Simulation summary

## ZnGeAs2 in R3m
r2SCAN results
remark: metallic, and in good metals electrons carry most of the heat; the lattice part leaves out scattering by electrons, so may be too high
min. optical phonon freq. at Γ (imag. as negative): 58.95 cm⁻¹
mean phonon thermal conductivity κph at a temperature of 300 K: 14.76 W/mK
lattice contribution to the thermal conductivity normal to the c axis at 300 K: 16.58 W/mK
lattice thermal conductivity parallel to c (300 K): 11.11 W/mK
orientation-averaged phonon thermal conductivity at 300 K for isotopically pure material: 15.19 W/mK
measured: ZnGeAs2 (I-42d): thermal conductivity 11 W/(m K) (300 K), thermal conductivity 0.11 W/(cm K) (300 K)

## TiTa2Cr in P4/mmm
HSE06 results
min. optical phonon freq. at Γ (imag. as negative): 72.41 cm⁻¹

## tetragonal SrRuO3 in I4/mcm, -1% uniaxial strain along [001]
PBEsol results
min. optical phonon freq. at Γ (imag. as negative): -74.27 cm⁻¹

## Ru4Cu3NiP4 in P-43m, on the lattice of Ru4NiPd3P4
PBEsol results
min. optical phonon freq. at Γ (imag. as negative): 93.24 cm⁻¹